DFT results

crystal & symmetry & system & theory & cell volume per atom [Å^3/atom] & experiment \\
\hline
tetragonal Ag$_{2}$InGa intermetallic & #123 & - & r2SCAN+rVV10+SOC & 18 & - \\
carobbiite (KF) & - & - & GGA-PBEsol & 19 & volume 19.11 Å³/atom (diffraction) \\
tetragonal GaAlN$_{2}$ (gallium aluminum nitride) & #123 & under uniaxial strain of -1% in the [001] direction & GGA-PBEsol & 9 & - \\
ε-TiH$_{2}$ & - & at p = 9 GPa & r2SCAN+rVV10 & 7 & TiH2 (I4/mmm) at ambient pressure: volume 7.25 Å³/atom (diffraction) \\
cubic CdS & #216 & - & AM05 & 25 & volume 24.81 Å³/atom (diffraction) \\
fluorite-type AuGa$_{2}$ & - & under uniaxial strain of -2.4% in the [001] direction & r²SCAN & 19 & unstrained AuGa2 (Fm-3m): volume 18.57 Å³/atom (diffraction) \\
rhombohedral NaNCO & #160 & - & GGA-PBE & 15 & volume 13.93 Å³/atom (diffraction) \\
wurtzite InN & - & - & GGA-PBE & 16 & volume 15.39 Å³/atom (diffraction) \\
hexagonal NiAl$_{3}$ intermetallic & #187 & - & GGA-PBEsol & 14 & - \\
KO3Br & R3m & +1.2% biaxial strain in the (0001) plane & GGA-PBEsol & 17 & unstrained KO3Br (R3m): volume 16.95 Å³/atom (diffraction) \\
tetragonal LiScO$_{2}$ (lithium scandium oxide) & #141 & - & rev-vdW-DF2 & 10 & - \\
zinc-blende AlP & #216 & - & r2SCAN+D3(BJ) & 20 & - \\
rhombohedral Ag$_{2}$Cd intermetallic & #166 & - & MACE-MPA-0 (machine-learned potential) & 19 & - \\
monoclinic AgCuAl$_{2}$ intermetallic & #10 & - & GGA-PBE & 15 & - \\
trigonal YScAlN$_{3}$ (yttrium scandium aluminum nitride) & #156 & - & PET-OMat-S+D3(BJ) (machine-learned potential) & 11 & - \\
A15 V3Sb & Pm-3n & - & MACE-MPA-0 (machine-learned potential) & 15 & volume 14.71 Å³/atom (diffraction) \\
tetragonal NiSi$_{3}$P$_{4}$ & #121 & (001) biaxial strain, ε = +1% & DFT-LDA & 17 & unstrained NiSi3P4 (I-42m): volume 17.22 Å³/atom (diffraction) \\
hexagonal ZnS & - & (0001) biaxial strain, ε = +2% & Stillinger-Weber (force field) & 20 & unstrained ZnS (P63mc): volume 19.81 Å³/atom (diffraction) \\
trigonal MgZnSe$_{2}$ (magnesium zinc selenide) & #156 & (0001) biaxial strain, ε = -1.5% & GGA-PBEsol & 24 & - \\
perovskite caesium cadmium fluoride & - & - & revPBE & 20 & - \\
trigonal BeSnS$_{2}$ (beryllium tin sulfide) & #156 & - & GGA-PBEsol & 22 & - \\
hexagonal KSnSb (potassium tin antimonide) & #186 & - & PET-OMAD-S+D3(BJ) (machine-learned potential) & 33 & volume 35.89 Å³/atom (diffraction) \\
CuAu-ordered Ga$_{2}$PAs & - & - & PBE+D3 & 22 & - \\
CsCl-type YCu & - & - & GGA-PBEsol & 20 & - \\
rhombohedral NaHF$_{2}$ & #166 & at p = 6 GPa & DFT-LDA & 10 & NaHF2 (R-3m) at ambient pressure: volume 11.98 Å³/atom (diffraction) \\
tetragonal Ta$_{2}$Co intermetallic & #140 & - & PET-OMat-S (machine-learned potential) & 16 & volume 15.49 Å³/atom (diffraction) \\
rock-salt ScAs & Fm-3m & - & r²SCAN & 21 & volume 20.39 Å³/atom (diffraction) \\
zinc-blende BP & #216 & under uniaxial strain of -0.75% in the [111] direction & GFN1-xTB (tight binding) & 12 & unstrained BP (F-43m): volume 11.77 Å³/atom (diffraction) \\
YZnPb & F-43m & - & DFT-LDA & 23 & - \\
orthorhombic Nb$_{3}$Al intermetallic & #71 & - & r²SCAN & 18 & - \\
trigonal AlB$_{5}$N$_{6}$ & #157 & - & PET-OMAD-S (machine-learned potential) & 7 & - \\
AlSb & F-43m & +2.25% uniaxial strain along [111] & optB88-vdW & 31 & unstrained AlSb (F-43m): volume 28.86 Å³/atom (diffraction) \\